DFT results

## cubic ordered Ta$_{0.75}$Nb$_{0.25}$FeCoGa (P$\bar{4}$3m, No. 215), +1.5% (111) biaxial strain
r2SCAN results
net moment: 0.26 μB per atom

## rhombohedral Mg$_2$Co$_3$Ga (R$\bar{3}$m, No. 166)
r2SCAN results
net moment: 0.70 μB per atom

## WMn2Al (P4/mmm), on the lattice of WMn2In
LDA results
net moment: 0.18 μB per atom

## tetragonal Fe$_6$CoPt$_2$Rh (P4mm, No. 99)
PBEsol results
net moment: 1.89 μB per atom

## orthorhombic OsCl$_4$ (Cmmm, No. 65), -1% (001) biaxial strain
HSE06+D3 results
net moment: 0.00 μB per atom

## trigonal NaYV$_3$O$_8$ (P3m1, No. 156)
r2SCAN results
net moment: 0.23 μB per atom

## tetragonal Sr$_2$CuMnO$_3$Se (P4/nmm, No. 129)
vdW-DF-C09 results
net moment: 0.50 μB per atom

## orthorhombic Sc$_2$TiGe (Cmcm, No. 63)
WC results
net moment: 0.68 μB per atom

## trigonal Ba$_2$MnO$_3$ (P$\bar{3}$m1, No. 164), under an applied pressure of 16 GPa
HSE03 results
net moment: 0.83 μB per atom

## hexagonal CsCoCl$_3$ (P6$_3$/mmc, No. 194), +0.75% (0001) biaxial strain
HSE03 results
net moment: 0.60 μB per atom

## rhombohedral Co$_3$Sn$_2$S$_2$ (R$\bar{3}$m, No. 166), -1.5% (10$\bar{1}$0) biaxial strain
r2SCAN results
net moment: 0.14 μB per atom
experiment: unstrained Co3Sn2S2 (shandite, R-3m): saturation moment per atom = 0.13 μB

## Co2PdPtMn8 (C2/m)
PBEsol results
remark: doubtful
net moment: 0.02 μB per atom

## cubic Mn$_3$As (Pm$\bar{3}$n, No. 223)
HSE06 results
net moment: 2.56 μB per atom

## rhombohedral YCo$_3$ (R$\bar{3}$m, No. 166)
PBEsol results
net moment: 0.82 μB per atom
experiment: saturation moment per atom = 0.3125 μB (polycrystal, 4.2 K, magnetisation isotherms to 10 T)

## cubic FePtPdCu (F$\bar{4}$3m, No. 216)
HSE06 results
net moment: 1.03 μB per atom

## tetragonal MnPd (P4/mmm, No. 123), +1.5% [001] uniaxial strain
PBEsol results
net moment: 0.00 μB per atom

## D019 WCo3 (P63/mmc), +0.8% biaxial strain in the (10-10) plane
r2SCAN results
net moment: 0.46 μB per atom

## tetragonal Mn$_3$Pt (P$\bar{4}$m2, No. 115), +3% (100) biaxial strain
MS-B86bl results
net moment: 0.00 μB per atom

## tetragonal Ca$_2$CrO$_4$ (I4/mmm, No. 139), shear strain of +3% between the [110] and [001] directions
PBEsol results
net moment: 0.26 μB per atom

## tetragonal Cr$_2$Cu$_5$Ni (I4/mmm, No. 139), constrained to the Cr$_2$Co$_5$Ni lattice
HSE06 results
net moment: 1.16 μB per atom

## orthorhombic Fe$_2$CoNiB$_4$ (Amm2, No. 38), -1% (010) biaxial strain
r2SCAN results
net moment: 0.24 μB per atom

## cubic MnRhCoSi (F$\bar{4}$3m, No. 216), -1% (001) biaxial strain
HSE12 results
net moment: 1.28 μB per atom

## orthorhombic Ba$_2$CoCuN$_2$ (Pmmm, No. 47)
r2SCAN results
net moment: 0.01 μB per atom

## trigonal Co$_4$NiCu (P3m1, No. 156)
SCAN results
net moment: 1.29 μB per atom

## rhombohedral CdCr$_2$GeO$_6$ (R3, No. 146), constrained to the CdCr$_2$SnO$_6$ lattice
mTASK results
net moment: 0.60 μB per atom

## trigonal Co$_5$Ge (P$\bar{3}$m1, No. 164), under an applied pressure of 10 GPa
LDA results
net moment: 1.08 μB per atom

## D022 VPt$_3$ (I4/mmm, No. 139), -0.75% (100) biaxial strain
PBEsol results
net moment: 0.10 μB per atom
experiment: unstrained VPt3 (I4/mmm): saturation moment per atom = 0.025 μB (4.2 K, high-field magnetization to 150 kOe)

## Fe5Pd6Ge (Immm)
LDA (VWN) results
net moment: 1.35 μB per atom

## cubic Mn$_2$RuIn (F$\bar{4}$3m, No. 216)
SOGGA results
net moment: 0.26 μB per atom

## trigonal CaInVF$_6$ (P312, No. 149)
BLYP results
net moment: 0.22 μB per atom

## tetragonal FeAgO$_4$ (I$\bar{4}$, No. 82), +1.6% (100) biaxial strain
PBEsol+SOC results
net moment: 0.16 μB per atom

## BiMn2F9 (P-3m1)
PBEsol results
net moment: 0.67 μB per atom